Simulation summary

VCuN (space group P4/nmm, No. 129), external pressure of 12 GPa / r2SCAN meta-GGA / lowest optical phonon frequency at Γ (imaginary shown as negative) 98.38 1/cm
InGa2AlSb4 (space group Cm) / r2SCAN meta-GGA / mean distance between the antimony site and the 4 closest atoms 2.707 Å
α-gallium oxide (space group R-3c, No. 167), (10-10) biaxial strain, ε = -2.4% / HSE06+BSE / 589 nm refractive index with excitonic contributions included 2.066; vs measured: Ga2O3 (R-3c): refractive index 2.01 (film, 269 nm, at 633 nm, spectroscopic ellipsometry)
Y3NbRu4 (space group P4/mmm) / HSEsol / volume per atom 17.9 Å^3/atom
Sc<sub>2</sub>SiGeSe<sub>6</sub> (space group R3, No. 146) / r2SCAN+rVV10 / calculated direct gap E<sub>g</sub>,dir 1.542 eV
Ag<sub>3</sub>HF<sub>2</sub> (space group P-3m1, No. 164), with the lattice vectors of Na<sub>3</sub>HF<sub>2</sub> / MS0 / calculated E<sub>gap</sub> 0.00 eV
Zr2RuHg (space group P4/mmm) / DFT-LDA / formation energy per atom -0.52 eV atom⁻¹
V<sub>5</sub>Mo (space group P-3m1, No. 164), (0001) biaxial strain, ε = -1.2% / HISS (remark: doubtful: it relaxed to a cell whose proportions differ from the given one's by over 8%) / mean density of states in a window of roughly ±0.2 eV centred on E<sub>F</sub> 0.869 states/eV per atom / E<sub>strained</sub> − E<sub>unstrained</sub> 3.001 meV/atom / average of the two in-plane principal stresses (tension taken as positive) -3.089 GPa
Sn2PbSi (space group R3m), on the lattice of Sn2GeSi / PET-OMAD-S (machine-learned potential) (remark: without LO-TO splitting) / highest Γ-point phonon frequency 365 1/cm
diniobium carbide (Nb<sub>2</sub>C) (space group Pnnm, No. 58) / HSE06 hybrid DFT / mean density of states in a window of roughly ±0.2 eV centred on E<sub>F</sub> 0.264 states/eV per atom
copper(I) tetrabromoaluminate (CuAlBr<sub>4</sub>) (space group I-4, No. 82) / r2SCAN meta-GGA / mean electronic dielectric constant ε<sub>∞</sub> 3.306 / polarization-averaged long-wavelength refractive index 1.818 / birefringence Δn (n<sub>e</sub> − n<sub>o</sub>) 0.044
ZnV2O6 (space group Amm2), +1% biaxial strain in the (001) plane / DFT (PBEsol) / volume per atom 15.0 Å^3/atom; vs measured: unstrained ZnV2O6 (C2): volume 11.07 Å³/atom (diffraction)